Q: What does DFT (PBEsol) give for Au2PdIn (P3m1)?
A: The bulk resistivity × MFP, c direction is 12.90 10⁻¹⁶ Ω m².

Task: estimate the DFT (PBEsol) result for Pb6SSe3Te2 (Pm, #6) (remark: doubtful).
Answer: mh* (harmonic average over directions) 0.101 m_e

Q: What does PET-OMat-S (machine-learned potential) give for fluorite-type Al2Cu (Fm-3m, #225) (+3% (001) biaxial strain)?
A: The atomic volume is 17 Å³ per atom.
Measurements on unstrained Al2Cu (I4/mcm) find a volume of 14.96 Å³/atom (diffraction).

Task: estimate the HSE06@PBE result for TlCl (thallium(I) chloride) (Cmcm, #63) (+0.5% (100) biaxial strain).
Answer: calculated Eg^dir 2.927 eV
When unstrained TlCl (CsCl structure, Pm-3m) is measured, the smallest direct gap is 3.41 eV (4.2 K, X6+ to X6-).

Task: estimate the PBE+D3(BJ) result for CsPbF2I (Pmmm).
Answer: mh* (harmonic average over directions) 1.780 m_e

Q: What does DFT (PBE) give for TiCoSi (P-62m, #189)?
A: The electronic DOS in a window of about ±0.2 eV centered on the Fermi energy is 0.722 states/eV per atom.

Q: What does MACE-MPA-0 (machine-learned potential) give for Pb3ZnS2Se2 (P3m1, #156) (remark: without LO-TO splitting)?
A: The highest-frequency Γ mode without LO–TO splitting is 242 1/cm.

Task: estimate the SevenNet-l3i5+D3(BJ) (machine-learned potential) result for Na2La2Si3O10 (I4/mmm, #139).
Answer: VRH shear modulus G 68.59 GPa, Young's modulus E in the Hill approximation 164.1 GPa, elastic stiffness constant C11 164.0 GPa, elastic stiffness constant C12 95.89 GPa, elastic stiffness constant C13 33.69 GPa and elastic stiffness constant C33 164.6 GPa